| Formula | Symmetry | Case | expt. | Theory | Result |
|---|---|---|---|---|---|
| AlB3N3P | Pmm2 | - | - | vdW-DF-cx | conduction-band effective mass 0.47 m₀ |
| CoPt | Pm3̄m | - | CoPt (P4/mmm): volume = 13.34 Å³/atom (diffraction) | AM05 | V/N 13.0 A^3/atom |
| InGaNSb | Pmc2₁ | +2% axial strain in the [001] direction | - | LDA | V/N 20.9 A^3/atom |
| CrTi₃ZrN₅ | I4mm | -2.4% biaxial strain parallel to (001) | - | PBEsol | density of states N(E) averaged over approximately EF ± 0.2 eV 0.350 states/eV per atom; spin polarization ratio near the Fermi energy -11.93 %; largest on-site spin moment 1.879 Bohr magnetons; E(ε) − E(0) 24.57 meV per atom; average in-plane stress (tensile positive) -17.78 GPa |